DFT results

triclinic NbBi₃O₇ [No. 2] was studied in r2SCAN (remark: has imaginary modes; without LO-TO splitting), where its highest zone-center phonon frequency equals 803 cm-1. Within r2SCAN, orthorhombic Ru₃Mo [No. 25] (remark: without LO-TO splitting) is found to have a highest zone-center phonon frequency of 231 cm-1. Within r2SCAN, RbPO3 [Pnma] (remark: has imaginary modes; without LO-TO splitting) is found to have a highest zone-center phonon frequency of 1264 cm-1. Within r2SCAN+rVV10, SbF3 [Pnma] (remark: without LO-TO splitting) is found to have a highest zone-center phonon frequency of 581 cm-1. Within r2SCAN, hexagonal Be₄NaSbO₇ [No. 186] (remark: without LO-TO splitting) is found to have a highest zone-center phonon frequency of 987 cm-1. Within r2SCAN+rVV10, trigonal SrAg₂C₂O₆ [No. 147] (remark: has imaginary modes; without LO-TO splitting) is found to have a highest zone-center phonon frequency of 1404 cm-1. Within r2SCAN+U, tetragonal CoSb₂O₄ [No. 84] (remark: without LO-TO splitting) is found to have a highest zone-center phonon frequency of 734 cm-1. NbVS4 [Cmm2] was studied in r2SCAN+rVV10 (remark: has imaginary modes; without LO-TO splitting), where its highest zone-center phonon frequency equals 406 cm-1. Within r2SCAN+rVV10, monoclinic KSb [No. 14] (remark: without LO-TO splitting) is found to have a highest zone-center phonon frequency of 160 cm-1. Within r2SCAN+rVV10, cubic Ta₄GaTe₄Se₄ [No. 216] (remark: has imaginary modes; without LO-TO splitting) is found to have a highest zone-center phonon frequency of 266 cm-1. Within r2SCAN+rVV10, monoclinic Mg₃Si₄O₁₂ [No. 9] (remark: without LO-TO splitting) is found to have a highest zone-center phonon frequency of 1103 cm-1. Within r2SCAN+rVV10, trigonal AlGaSeS [No. 156] (remark: without LO-TO splitting) is found to have a highest zone-center phonon frequency of 436 cm-1. tetragonal BeCdS₂ [No. 122] was studied in r2SCAN (remark: without LO-TO splitting), where its highest zone-center phonon frequency equals 527 cm-1. orthorhombic Nb₂BN [No. 63] was studied in r2SCAN (remark: without LO-TO splitting), where its highest zone-center phonon frequency equals 710 cm-1. Within r2SCAN, α-AlO₂H (remark: without LO-TO splitting) is found to have a highest zone-center phonon frequency of 3132 cm-1. Experimentally, AlO2H (boehmite, orthorhombic, Cmc21) has a highest zone-centre phonon of 3290 cm⁻¹ (powder, 300 K, FTIR). Within r2SCAN+rVV10, orthorhombic AlLaBa₂Te₅ [No. 36] (remark: without LO-TO splitting) is found to have a highest zone-center phonon frequency of 344 cm-1.